Calculated properties

Crystal; Symmetry; System; Theory; Computed E_gap [eV]; measured
Li2MgCdBiSb; #25; shear strain of +1.8% between the [001] and [100] directions; r²SCAN; 0.8; -
anti-ThCr2Si2-type Gd2BiO2; -; ε = +1% along [001], all other strain components zero; HSE06; 0.0; -
ordered SnSe1.25S0.75; #8; -; PBEsol+D3(BJ); 0.4; -
Sr2OTe; #129; -; evGW@r2SCAN; 3.6; -
In2BP3; I-4m2; +3% uniaxial strain along [001], other dimensions held; AM05; 0.4; -
Hf3SSe2Te3; P3m1; -4.5% biaxial strain in the (0001) plane; HSE06+D3(BJ); 0.0; -
In2O3; R-3; -; DD-r2SCANH; 3.7; In2O3 (cubic bixbyite, Ia-3): band gap 2.9 eV
Cs2TlCl3; #71; ε_biax = +1.5% in the (001) plane; r²SCAN; 4.4; -